DFT results

Hf2Zr2Se7Te (Cm) (at 3 GPa) was studied in vdW-DF-cx, where its calculated band gap equals 0.00 eV.
Ga4AlP5 (I-4m2) (at 1.5 GPa) was studied in PBEsol, where its strong-absorption onset (α = 10 μm⁻¹) equals 2.751 eV, its reflectance at 589 nm equals 33.35 %, its real refractive index (589 nm) equals 3.734, its extinction coefficient at 589 nm equals 0.038 and its extinction coefficient at 193 nm equals 2.834.
Within HISS, Fe7InCN (No. 131) is found to have a calculated band gap of 0.00 eV.
Within SG4, La4Al2O (No. 139) is found to have a calculated band gap of 0.00 eV.
Al8N7As (No. 42) was studied in evGW0@r2SCAN, where its calculated band gap equals 2.22 eV.
Within LC-ωPBE, K2AuI3Br2 (P-1) is found to have a calculated band gap of 4.55 eV.
Sr2SiCN4 (No. 12) (under biaxial strain of -0.8% in the (001) plane) was studied in MACE-MPA-0 (machine-learned potential), where its volume equals 19.0 Å^3/atom.
Ta3W2Mo3 (No. 47) was studied in MACE-MPA-0 (machine-learned potential), where its polycrystalline shear modulus in the Voigt-Reuss-Hill approximation equals 100.1 GPa, its E_VRH equals 270.5 GPa, its ν_VRH equals 0.351, its longitudinal wave velocity of the polycrystalline aggregate equals 5.400 km/s, its transverse wave speed c_T in a polycrystalline solid equals 2.588 km/s and its elastic Debye temperature θ_D equals 339.4 K.
Within PBEsol, ordered Hg0.5Zn0.5Se0.25Te0.75 (No. 115) is found to have a polycrystalline shear modulus in the Voigt-Reuss-Hill approximation of 17.84 GPa, an E_VRH of 47.67 GPa, a second-order elastic constant C11 of 75.63 GPa, a second-order elastic constant C12 of 28.75 GPa, a second-order elastic constant C13 of 41.06 GPa and a second-order elastic constant C33 of 62.27 GPa.
Within PBEsol, ordered Ba0.5Sr0.5TlI3 (No. 146) (ε_[0001] = +3%, uniaxial) is found to have a calculated band gap of 3.21 eV.
Li2InGaSe4 (I-42m) was studied in LDA, where its K_0 equals 28 GPa.
Within r2SCAN+D3(BJ), Ca2Al2Te5 (No. 164) (under biaxial strain of -0.8% in the (0001) plane) is found to have a strain energy of 1.027 meV atom⁻¹ and a half-trace of the in-plane stress tensor (compression negative) of -0.625 GPa.
BaAl2ZrO6 (No. 123) was studied in PBEsol, where its electron effective mass equals 0.58 m_e.
In4Al2P5As (No. 156) (under biaxial strain of +0.8% in the (0001) plane) was studied in HSEsol, where its calculated smallest direct gap equals 1.467 eV.
Mg2MnTeO6 (No. 1) (moments aligned in the same direction) was studied in HSE06, where its calculated band gap equals 2.18 eV.
Within AM05, RbNbP2O8 (No. 12) is found to have a formation energy from the elements of -2.40 eV per atom.
Ba2Pd3O5 (No. 65) (pressure: 15 GPa) was studied in r²SCAN, where its volume equals 14.0 Å^3/atom.
Within HSE06, MoCo2CuAl4 (No. 166) is found to have a N(E) within ~0.2 eV of E_F of 0.356 states/eV per atom.
In the lab, C8H5ClN4 (P-1) shows a volume of 11.48 Å³/atom (187 K, diffraction). Within r2SCAN+D4, C8H5ClN4 (No. 2) is found to have a volume of 11.1 Å^3/atom.
VNbWRu3 (No. 99) was studied in MACE-MPA-0 (machine-learned potential), where its volume equals 15.0 Å^3/atom.
V2N (I41/amd) was studied in PBEsol, where its N(E) within ~0.2 eV of E_F equals 0.900 states/eV per atom.
Within rev-vdW-DF2, ordered GeS0.25Se0.75 (No. 6) (ε_[010] = +2%, uniaxial) is found to have a direction-averaged hole mass m_h (harmonic mean) of 0.436 m_e, a strain energy of 1.374 meV atom⁻¹ and a uniaxial stress (tension positive) of 0.970 GPa.
Within r²SCAN, AlB2-type BaGa2 (No. 191) is found to have a volume of 29.1 Å^3/atom.
Measurements on FePt3 (Pm-3m) at ambient pressure find an ordered moment of 3.3 μB (for Fe). L12 FePt3 (Pm-3m) (at 7.5 GPa) was studied in r²SCAN (remark: not the ground state), where its N(E) within ~0.2 eV of E_F equals 0.751 states/eV per atom, its mean Fermi velocity ⟨v_F⟩ equals 4.267 10⁵ m/s, its spin polarization P close to the Fermi level equals -26.64 % and its largest local magnetic moment (spin contribution) equals 3.477 μ_B.